{"compound": "GaPO4", "space_group": "I-4", "method": "r²SCAN", "electronic contribution to the dielectric constant from r2SCAN": 2.41, "measured": "GaPO4 (P3121): electronic permittivity 2.57 (optical)"}
{"compound": "NbCoSn", "space_group": "F-43m", "method": "r²SCAN", "electronic contribution to the dielectric constant from r2SCAN": 21.96}
{"compound": "BeAl5C2N3", "space_group": "R3m", "method": "r²SCAN", "electronic contribution to the dielectric constant from r2SCAN": 5.21}
{"compound": "orthorhombic barium lutetium oxide (BaLu₂O₄)", "space_group": "Pnma, orthorhombic", "method": "r²SCAN", "electronic contribution to the dielectric constant from r2SCAN": 4.11}
{"compound": "monoclinic LiAsSeS", "space_group": "Cc, monoclinic", "method": "r²SCAN", "electronic contribution to the dielectric constant from r2SCAN": 7.73}
{"compound": "orthorhombic InAsS₃", "space_group": "Cmc2₁, orthorhombic", "method": "r²SCAN", "electronic contribution to the dielectric constant from r2SCAN": 9.49}
{"compound": "monoclinic Al₂Ti₂GeO₉", "space_group": "C2/c, monoclinic", "method": "r²SCAN", "electronic contribution to the dielectric constant from r2SCAN": 4.94}
{"compound": "orthorhombic Ag₂SiSeS₂", "space_group": "Cmc2₁, orthorhombic", "method": "r²SCAN", "electronic contribution to the dielectric constant from r2SCAN": 6.64}